First-principles data

According to optB86b-vdW, KO3Cl phase II(11-20) surface [R3m] (17.1 Å thick film) (remark: doubtful: it includes the strain energy of another functional's geometry) has a surface energy of 0.28 J/m^2.
According to WC, ordered Mg0.2Cd0.2Zn0.6S(11-20) surface [R3m] (3.8 Å thick film) has an E_vac − E_CBM of 3.20 eV.
At the LDA level, P at the Se position (next to 2 Mo and 1 W) in a sheet of MoW2S4Se2 (1 of 6 replaced) (remark: doubtful) shows a total magnetic moment per cell of 0.220 μB and a largest local spin magnetic moment μ_spin of 0.020 μB.
At the PBEsol level, a neutral Si antisite on the W site in tantalum tungsten silicide (TaWSi4) [C2/m] (cell size N_atoms = 36) shows a near-Fermi-level density of states (DOS, window half-width ≈ 0.4 eV) of 0.234 states/eV per atom.
At the PBE level, hafnium tungsten oxide (HfW3O8) [P1] shows a calculated energy band gap of 0.00 eV.
At the HSE06@PBE level, the (100) face of indium aluminum phosphide (In2AlP3) [I-4m2] (8.1 Å thick film) shows a calculated energy band gap of 1.95 eV.
According to PBE, a neutral missing Fe atom (site 2 of 2) in Fe2SrP4O14 [P-1] (cell size N_atoms = 42) (remark: not the ground state) has a largest local spin magnetic moment μ_spin of 3.731 μB.
At the PBE0@PBE level, a neutral missing O atom (4-fold site) in Zr2HfSiO8 [I-4] (cell size N_atoms = 24) shows a calculated largest gap near EF of 4.199 eV and a calculated E_LUMO − E_HOMO of 4.199 eV.
At the PBE level, a neutral missing S atom in a sheet of TiS2 (titanium disulphide) (cell size N_atoms = 48) shows a WF of 5.55 eV.
At the PBEsol level, Lu at the Ca position in calcium niobium oxide (Ca3NbO4) [Pm-3m] (1 of 12 replaced) shows a unit-cell edge length a of 4.625 Å, a ⟨d⟩ from the doped site to its 6 NNs of 2.251 Å and a change in cell volume per atom of -0.063 %.
According to PBE, zinc blende aluminium arsenide has an average volume per atom of 24.0 Å³/atom. In the lab, it shows a volume of 22.67 Å³/atom (diffraction).
At the r2SCAN+D3(BJ) level, a (111)-oriented film of Rb2SbCl6 (approximately 12 Å thick, with Cs on the outermost Rb sites) shows a WF of 5.08 eV.
According to HSEsol, Ga7As4Sb3 [R3] has a calculated energy band gap of 0.60 eV.
At the MACE-MPA-0 (machine-learned potential) level, a neutral missing Ca atom in calcium platinum oxide (CaPt3O4) [Pm-3n] (32-atom supercell, referenced to the pure elements) shows an E_form of 4.97 eV.
At the MACE-MPA-0 (machine-learned potential) level, zirconium nickel silicide (ZrNiSi2) [Pmn21] shows an average volume per atom of 14.3 Å³/atom.
At the r2SCAN level, Ba2SrPbSn4O12 [I4/mmm] shows an electron band mass of 0.23 m_e.
At the PET-OMAD-S (machine-learned potential) level, a neutral missing Si atom (site 2 of 2) in niobium titanium silicide (NbTi3Si4) [Pmmm] (32-atom supercell, referenced to the pure elements) shows an E_form of 2.00 eV.
According to PET-OMAD-S+D3(BJ) (machine-learned potential), a 2D slab of W3Te5Se (remark: doubtful: the cell and its end members may not have kept one structure) has a mixing enthalpy ΔH_mix with respect to WTe2 and WSe2 in the same 2D structure of 6.133 meV atom⁻¹.
At the LDA level, a 2D slab of 1T-titanium(IV) selenide (3-layer-thick film) (remark: doubtful) shows a WF of 5.54 eV.
According to r2SCAN, ordered Al0.125In0.25Ga0.625As [Cm] has an average volume per atom of 24.1 Å³/atom.
At the PBEsol level, manganese vanadium indium boride (MnVInB2) [C2/m] shows a density ρ of 7.516 g/cm³, an average nearest-neighbor distance of 2.075 Å, a unit-cell edge length a of 5.896 Å, a unit-cell edge length b of 5.959 Å, a c lattice constant of 6.272 Å and a conventional unit cell angle β of 103.7 °.
At the PBE level, rock salt scandium monophosphide(110) surface (11.3 Å thick film) shows a WF of 4.19 eV.
At the PBE level, Cu at the Cd position in defect chalcopyrite cadmium gallium telluride [I-4] (1 of 5 replaced) shows a unit-cell edge length a of 6.183 Å, a c lattice constant of 12.00 Å, a ⟨d⟩ from the doped site to its 4 NNs of 2.609 Å and a change in cell volume per atom of -2.241 %.
According to optB88-vdW, Mo3SSe5 [Cm] has a calculated energy band gap of 0.73 eV.